Simulation summary

Ge1 N3 P1 (space group Amm2, #38); LDA; V/N: 11.8 Å³ per atom
Co1 Ge1 Pt1 Si1 (space group Pmc2₁, #26); PBE; density of states within about 0.2 eV of the Fermi energy: 0.246 states/eV per atom
O6 Ti2 Zr1 (space group C2, #5), +0.75% biaxial strain in the (100) plane; CHGNet 0.3.0 (machine-learned potential) (remark: doubtful); V/N: 22.0 Å³ per atom
Pb3GeSe4 (space group Pm-3m), on the lattice of Ba3GeSe4; PBEsol; G_VRH: 20.18 GPa; E_VRH: 45.87 GPa; elastic stiffness constant C11: 51.19 GPa; elastic stiffness constant C12: 5.95 GPa; elastic stiffness constant C44: 18.70 GPa
Fe2 Ni2 Pd1 Pt3 (space group Pmmm, #47); TPSS; density of states within about 0.2 eV of the Fermi energy: 0.807 states/eV per atom; spin polarization near the Fermi level: -54.35 %; maximum atom-resolved spin moment: 3.171 Bohr magnetons
Al1 N3 Sc1 Y1 (space group P3m1, #156); MACE-MPA-0 (machine-learned potential); formation energy from the elements: -1.50 eV atom⁻¹
ordered PtS₁.₂₅Se₀.₇₅ (space group Cm, #8); PBEsol; formation energy from the elements: -0.41 eV atom⁻¹
Al1 In2 P1 Sb2 (space group I4̄m2, #119); PET-OMAD-S (machine-learned potential); V/N: 29.5 Å³ per atom
ellisite (Tl₃AsS₃) (space group R3m, #160), at 6 GPa; GW (G0W0 from PBEsol); computed energy gap: 0.74 eV
ordered Mg₀.₅Hg₀.₅S (space group R3m, #160); HSE06@PBE; computed energy gap: 1.68 eV
Cs6CoZnCl10 (space group I-42m); PET-OMat-S (machine-learned potential); formation energy from the elements: -1.83 eV atom⁻¹
Nb2 S10 Ta1 V1 (space group Cm, #8); BLYP; V/N: 25.3 Å³ per atom
Ge1 Ni3 Si4 (space group R3, #146); PBE; density of states within about 0.2 eV of the Fermi energy: 0.404 states/eV per atom
SiS2 (space group P21/c); PBE+D3(BJ); lowest Γ-point phonon frequency excluding acoustic modes (imaginary reported as negative): 80.36 cm⁻¹; average ε_∞: 4.798; mean long-wavelength refractive index: 2.190
moissanite-6H (SiC); PET-MAD-S 1.6 (machine-learned potential); V/N: 10.4 Å³ per atom [experiment: volume = 10.36 Å³/atom (6-layer polytype, diffraction)]
Ge1 O6 Si1 Sn1 (space group P1, #1); r2SCAN+rVV10; CBM effective mass: 0.47 m_e
C1 Nb2 Si1 (space group P4/mmm, #123); LDA; density of states within about 0.2 eV of the Fermi energy: 0.530 states/eV per atom; Fermi velocity averaged over the Fermi surface: 5.612 10⁵ m/s
C1 Ge1 Pb4 (space group Cm, #8); PET-MAD-S 1.6 (machine-learned potential); formation energy from the elements: 0.58 eV atom⁻¹
Fe3 Sn1 (space group Fm3̄m, #225); PET-OMat-S (machine-learned potential) (remark: without LO-TO splitting); highest-frequency Γ mode without LO–TO splitting: 241 cm⁻¹
ordered WS₁.₅Se₀.₅, 2D sheet, +2% biaxial strain in its plane; LDA (remark: doubtful); E_vac − E_VBM: 5.55 eV
hexagonal WN (space group P6̄m2, #187), -0.5% biaxial strain in the (11-20) plane; PBE; V/N: 10.3 Å³ per atom [experiment: unstrained WN (P-6m2): volume = 10.23 Å³/atom (diffraction)]
Mo1 S2 Se2 Ta1, 2D sheet, +2% biaxial strain in its plane; r2SCAN; work function φ: 5.77 eV
Nb1 Se8 Ta1 W2 (space group P6̄m2, #187), -1% uniaxial strain along [11-20]; GFN1-xTB (tight binding); density of states within about 0.4 eV of the Fermi energy: 0.527 states/eV per atom; E_strain: 0.701 meV/atom; uniaxial stress σ (positive in tension): -1.226 GPa
C54 TiSi₂ (space group Fddd, #70); r2SCAN; V/N: 14.0 Å³ per atom [experiment: volume = 14.14 Å³/atom (diffraction)]
HfTi3Se8 (space group I-42m); MACE-MPA-0 (machine-learned potential); V/N: 22.3 Å³ per atom
Al1 Ga1 Lu2 O6 (space group R3, #146); SevenNet-l3i5 (machine-learned potential); formation energy from the elements: -2.97 eV atom⁻¹
Ni (space group Fm3̄m, #225); PBE; unit cell dimension a: 3.519 Å; ρ: 8.948 g/cm^3; average nearest-neighbor distance ⟨d_NN⟩: 2.488 Å [experiment: a = 3.523 Å, density = 8.91 g/cm³ (fc cubic, 293 K)]
ordered Ge₀.₂₅Si₀.₇₅O₂ (space group Cmmm, #65); r2SCAN+rVV10; V/N: 8.1 Å³ per atom
TaNb2VO10 (space group Pm), at 1.5 GPa; PBE+U; CBM effective mass: 1.07 m_e
Co1 Fe2 (space group Fmmm, #69), -1.5% biaxial strain in the (010) plane; PBEsol; maximum first-shell Co–neighbour separation r_max: 2.430 Å; out-of-plane strain normal to (010): 1.072 %
Ba1 Ca1 O6 Ti2 (space group Fm3̄m, #225), +1.5% biaxial strain in the (111) plane, other dimensions held; PBEsol; computed energy gap: 1.73 eV
Ni1 Si2 Zr1 (space group Pmc2₁, #26), +1.5% biaxial strain in the (100) plane, other dimensions held; r2SCAN; density of states within about 0.2 eV of the Fermi energy: 0.542 states/eV per atom; E_strain: 7.582 meV/atom; ⟨σ_∥⟩ (tension positive): 5.359 GPa